{"formula": "γ-GaSe", "case": "+1.5% biaxial strain parallel to (0001), zero out-of-plane strain", "xc": "PBE+D3(BJ)", "remark": "without LO-TO splitting", "highest-frequency Γ mode without LO–TO splitting [cm-1]": 302, "experimental value": "unstrained GaSe (γ, R3m): highest zone-centre phonon 307.4 cm⁻¹ (single crystal, 298 K, A1 mode, Raman scattering)"}
{"formula": "WMoS₄", "case": "sheet", "xc": "HSEsol", "calculated lowest direct bandgap [eV]": 2.233}
{"formula": "CoSiC", "sg": "F4̄3m, No. 216", "xc": "DFT-LDA", "DOS near EF (about ±0.2 eV) [states/eV per atom]": 0.425, "⟨vF⟩ [10⁵ m/s]": 5.278}
{"formula": "CoCl₂", "case": "sheet, isotropic in-plane strain of +3.6%", "xc": "PET-OMat-S (machine-learned potential)", "strain energy [meV/atom]": 15.31, "average in-plane stress (tensile positive) [N/m]": 1.748}
{"formula": "ScB7N8", "sg": "Imm2", "xc": "r²SCAN+D3(BJ)", "mass density [g/cm³]": 2.494, "mean NN distance [angstrom]": 1.493, "cell length a [angstrom]": 2.598, "lattice constant b [angstrom]": 25.57, "cell length c [angstrom]": 4.665, "mean Sc-site bond distance (CN = 3) [angstrom]": 1.738}
{"formula": "ScAs2S4I", "sg": "P4/mmm", "xc": "PET-MAD-S 1.6 (machine-learned potential)", "volume per atom [Å³/atom]": 27.5}
{"formula": "CdAs₂O₆", "sg": "P3̄1m, No. 162", "case": "(0001) biaxial strain, ε = +0.75%", "xc": "GGA-PBEsol", "strain energy [meV/atom]": 1.383, "average in-plane stress (tensile positive) [GPa]": 2.904}
{"formula": "TiSiC₂", "sg": "P3m1, No. 156", "case": "(0001) biaxial strain, ε = -0.8%", "xc": "PET-OMAD-S (machine-learned potential)", "volume per atom [Å³/atom]": 11.5}
{"formula": "BaPbZr2O6", "sg": "P4/mmm", "case": "+0.8% uniaxial strain along [001]", "xc": "HSE06@PBE", "calculated VBM–CBM gap [eV]": 4.67}
{"formula": "AlNbBi₂Cl₂", "sg": "P2/m, No. 10", "xc": "PBE+D3(BJ)", "ΔEf [eV/atom]": -0.33}
{"formula": "calcite-type NaNO₃", "case": "[112̄0] axis strained uniaxially by +1%", "xc": "GGA-PBE", "remark": "doubtful", "directional harmonic mean hole mass ⟨1/mh*⟩⁻¹ [m0]": 7.169}
{"formula": "W₂Mo₂SeTe₇", "sg": "Pm, No. 6", "case": "(001) biaxial strain, ε = -1%", "xc": "PBE+D3(BJ)", "cell length a [angstrom]": 6.220, "lattice constant b [angstrom]": 3.417, "cell length c [angstrom]": 13.60, "mass density [g/cm³]": 8.835, "mean NN distance [angstrom]": 2.690, "shortest bond length from W to its first coordination sphere [angstrom]": 2.534}
{"formula": "Ni₄InGa", "sg": "P6̄m2, No. 187", "xc": "MS2", "remark": "doubtful", "DOS near EF (about ±0.2 eV) [states/eV per atom]": 0.509}
{"formula": "cubic SrTiO₃", "sg": "Pm3̄m, No. 221", "xc": "GLLB-SC", "calculated lowest direct bandgap [eV]": 4.260, "experimental value": "smallest direct gap 3.77 eV (cubic perovskite, single crystal, 300 K, spectroscopic ellipsometry)"}
{"formula": "BiIn₃O₆", "sg": "R3, No. 146", "xc": "GGA-PBEsol", "low-frequency dielectric constant": 18.7}
{"formula": "beta-K₂CO₃", "case": "uniaxially strained by +1.5% along [010], zero transverse strain", "xc": "SevenNet-0 (machine-learned potential)", "strain energy [meV/atom]": 0.783, "uniaxial tensile stress (negative in compression) [GPa]": 0.993}